crystal; space group; method; magnetic moment [μB/atom]; experimental value
Mo3Nb6Ti; P2_1/m, no. 11; r2SCAN; 0.00; -
CoMgSi2; Cmcm, no. 63; r2SCAN; 0.00; -
Cu2Pt3Ti; Cmmm, no. 65; r2SCAN; 0.00; -
lithium cuprate (Li2CuO2); C2/m, no. 12; r2SCAN; 0.00; Li2CuO2 (Immm): saturation moment per atom 0.198 μB (single crystal, in a saturating field, 1.45 K, pulsed-field magnetization to 60 T)
B2GeMnO6; R-3, no. 148; r2SCAN+U; 0.00; -
Cs4ZnO3; P21/c; r2SCAN; 0.00; -
Cu3SiY2; P2_1/m, no. 11; r2SCAN; 0.00; -
CaFe2P2; I4/mmm, no. 139; r2SCAN; 0.00; -